How well do first-principles methods describe RbAg2As3Se6 (P21/c)?

Volume
- calculated, r²SCAN+rVV10: 26.96 Å³/atom
- lab: 26.97 Å³/atom (diffraction)